Computed values

formula, symmetry, case, functional, remark, result, observed
1T-titanium(IV) sulfide, P-3m1, (0001) plane strained biaxially by +2%, rev-vdW-DF2, -, lowest zone-centre optic mode frequency (negative when imaginary) 130.8 cm^-1, -
Cu (copper), Fm-3m, external pressure of 9 GPa, PBEsol, -, calculated density 9.825 g/cm³; average distance from each atom to its closest neighbor 2.477 Å; minimum distance from Cu to any other atom 2.477 Å, "Cu (Fm-3m) at ambient pressure: density 8.933 g/cm³ (polycrystal, drawn wire)"
rock-salt SrSe, Fm-3m, -, PBE, -, lattice parameter a 6.295 Å; calculated density 4.435 g/cm³; average distance from each atom to its closest neighbor 3.148 Å, "a = 6.24 Å (NaCl type), density 4.54 g/cm³"
Cd4SSeTe2, P3m1, "ε_[0001] = -1%, uniaxial", MACE-MPA-0 (machine-learned potential), -, E(ε) − E(0) 0.505 meV per atom; stress along the uniaxial loading direction (positive for tension) -0.498 GPa, -
BiAl4As2Sb, R3m, -, HSE06+D3(BJ), -, calculated Eg (direct) 0.361 eV, -
VTaC2, P-6m2, -, WC, doubtful: it includes the strain energy of another functional's geometry, formation energy from the elements -0.41 eV per atom, -
AuLiF2, P4/mmm, -, PBE, -, calculated electronic band gap 0.00 eV, -
NbW2MoSe8, P-6m2, on the lattice of NbW2MoS8, r2SCAN, -, "near-Fermi-level density of states (DOS, window half-width ≈ 0.4 eV) 0.211 states/eV per atom", -
GeSc2Te4, R-3m, -, r2SCAN+D3(BJ), -, "near-Fermi-level density of states (DOS, window half-width ≈ 0.2 eV) 0.740 states/eV per atom", -
Mo3NbS7Se, P3m1, -, GFN1-xTB (tight binding), doubtful: it relaxed to a cell whose proportions differ from the given one's by over 8%; without LO-TO splitting, maximum zone-center phonon frequency (no LO-TO splitting) 406 cm^-1, -
Al2Hf3Ba3, P-4m2, external pressure of 3 GPa, PET-MAD-S 1.6 (machine-learned potential), -, atomic volume 27.1 Å³/atom, -
pyrite-type cobalt diselenide, -, "ε_[111] = +2%, uniaxial", PBE, -, atomic volume 16.9 Å³/atom, unstrained CoSe2 (Pa-3): volume 16.76 Å³/atom (diffraction)